Task: estimate the rVV10 result for WMo2Se2Te4 in P-6m2, no. 187 (remark: without LO-TO splitting).
Answer: highest optical phonon frequency at Γ 277 cm^-1

Task: estimate the LDA result for Li2MgZnAs2 in P-4m2 (remark: without LO-TO splitting).
Answer: highest optical phonon frequency at Γ 419 cm^-1

Task: estimate the HSE result for BaSrLaHfO6 in Cm (remark: doubtful: a missing or small moment may come from starting with too little spin, or none).
Answer: mean density of states in a window of roughly ±0.4 eV centred on E_F 0.729 states/eV per atom

Task: estimate the PET-OMAD-S (machine-learned potential) result for SnGeSi4 in P3m1, no. 156.
Answer: c44 32.75 GPa, Hill-averaged Poisson ratio 0.273, empirically estimated Vickers hardness 5.840 GPa, polycrystalline longitudinal elastic wave velocity v_l 5.770 km/s, transverse sound velocity v_t of the polycrystalline aggregate 3.223 km/s and Debye temperature derived from elastic moduli 378.0 K

Q: What does SCAN+rVV10 give for D019 Fe3Sn?
A: The average volume per atom is 14 Å^3/atom.
In experiments on it, the volume is 13.98 Å³/atom (diffraction).

Q: What does GGA-PBEsol give for Zr2MoRu in Fm-3m?
A: The heat of formation is -0.3 eV atom⁻¹.

Q: What does MACE-MPA-0 (machine-learned potential) give for intermetallic Mo3Al5 in Fmm2, no. 42?
A: The heat of formation is -0.2 eV atom⁻¹.

Task: estimate the PET-OMAD-S+D3(BJ) (machine-learned potential) result for barium calcium telluride (Ba3CaTe4) in P4/mmm, no. 123.
Answer: bulk modulus 37 GPa

Task: estimate the GGA-PBEsol result for CaMn2NAs in Cmcm, no. 63.
Answer: heat of formation -0.7 eV atom⁻¹

Task: estimate the r2SCAN+rVV10 result for CuSnSeS2 in C2/m, no. 12 (constrained to the PdSnSeS2 lattice).
Answer: mean density of states in a window of roughly ±0.2 eV centred on E_F 0.442 states/eV per atom

Task: estimate the HSE result for cubic CeO2.
Answer: unit cell dimension a 5.394 Å, calculated density 7.282 g/cm^3, average distance from each atom to its closest neighbor 2.336 Å and average bond length from Ce to its 8 closest atoms 2.336 Å
Experiment gives CeO2 (Fm-3m) a = 5.42 Å (fluorite) and a density of 7.22 g/cm³.

Task: estimate the HSE result for Bi2Si2O7 in C2/m, no. 12.
Answer: heat of formation -2.1 eV atom⁻¹

Q: What does r²SCAN give for RbK2TlI4 in P2/m?
A: The calculated minimum direct band gap is 3.969 eV.

Q: What does vdW-DF-cx give for cesium osmium fluoride (CsOsF6) in R-3, no. 148?
A: The lowest optical phonon frequency at Γ (imaginary shown as negative) is 60.67 cm^-1.

Q: What does r²SCAN give for intermetallic WRuIr2 in P4/mmm, no. 123?
A: The ρ(300 K) is 11 μΩ cm.

Task: estimate the SevenNet-0 (machine-learned potential) result for zinc mercury indium fluoride (ZnHgIn2F10) in P-1, no. 2.
Answer: heat of formation -2.2 eV atom⁻¹

Task: estimate the HSE result for aluminum silicide (Al6Si5) in R-3c, no. 167 (-2.4% biaxial strain parallel to (0001), zero out-of-plane strain) (remark: without LO-TO splitting).
Answer: highest optical phonon frequency at Γ 473 cm^-1

Q: What does TASK give for radium strontium sulfide (Ra3SrS4) in Cmmm, no. 65 (remark: doubtful)?
A: The m_h* (harmonic average over directions) is 0.791 m0.

Q: What does WC give for cesium sodium silver selenide (CsNaAg2Se2) in P-3m1, no. 164?
A: The average volume per atom is 26 Å^3/atom.

Q: What does rVV10 give for tin zinc oxide (Sn3ZnO4) in Amm2, no. 38 (-3% biaxial strain parallel to (001), zero out-of-plane strain)?
A: The elastic strain energy is 17.74 meV/atom and the average in-plane stress (tensile positive) is -5.474 GPa.

Q: What does HSEsol give for cesium lithium manganese telluride (CsLiMnTe2) in I-4m2, no. 119 (remark: not the ground state; without LO-TO splitting)?
A: The highest optical phonon frequency at Γ is 319 cm^-1.

Task: estimate the PET-OMAD-S (machine-learned potential) result for SrSn3Te3Se in Amm2, no. 38.
Answer: lowest optical phonon frequency at Γ (imaginary shown as negative) -58.46 cm^-1

Q: What does HISS give for intermetallic Ru2Ga3 in I4/mmm, no. 139 (under uniaxial strain of -0.75% in the [100] direction)?
A: The calculated bandgap is 0.0 eV.

Q: What does r2SCAN+D3(BJ)-ATM give for YSeO3F in P2_1/m, no. 11 (ε = +1.5% along [100], all other strain components zero)?
A: The elastic strain energy is 1.915 meV/atom and the uniaxial stress (+ tensile, − compressive) is 2.404 GPa.

Task: estimate the r²SCAN result for hafnium scandium nitride (Hf2ScN) in P6_3/mmc, no. 194 (under uniaxial strain of -2.4% in the [11-20] direction).
Answer: mean density of states in a window of roughly ±0.2 eV centred on E_F 0.859 states/eV per atom, elastic strain energy 7.778 meV/atom and uniaxial stress (+ tensile, − compressive) -5.885 GPa

Q: What does SevenNet-0 (machine-learned potential) give for L21 VRu2Si (P = 7.5 GPa) (remark: not the ground state)?
A: The lowest optical phonon frequency at Γ (imaginary shown as negative) is 85.95 cm^-1.

Task: estimate the r2SCAN+rVV10 result for AlB2-type WB2.
Answer: mean density of states in a window of roughly ±0.4 eV centred on E_F 0.414 states/eV per atom

Task: estimate the r²SCAN result for intermetallic Rh2Al2Sn in P-3m1, no. 164.
Answer: lowest optical phonon frequency at Γ (imaginary shown as negative) 124.0 cm^-1

Task: estimate the r²SCAN result for strontium copper germanide (SrCuGe) in I4_1md, no. 109.
Answer: calculated bandgap 0.0 eV

Q: What does GGA-PBEsol give for CaMn2Bi2 in I4/mmm (at 0.5 GPa)?
A: The mean density of states in a window of roughly ±0.2 eV centred on E_F is 0.289 states/eV per atom and the max. atomic spin moment m_s is 3.674 μB.
Experimentally, CaMn2Bi2 (trigonal CaAl2Si2-type, P-3m1) at ambient pressure has an ordered moment of 3.85 μB (for Mn, neutron diffraction).

Task: estimate the PET-OMat-S (machine-learned potential) result for Ba2Pd2Si3Ge3 in C2, no. 5.
Answer: average volume per atom 21 Å^3/atom

Q: What does GGA-PBEsol give for Cs2HgClBr3 in Immm, no. 71?
A: The transverse sound velocity v_t of the polycrystalline aggregate is 1.059 km/s and the Debye temperature derived from elastic moduli is 106.1 K.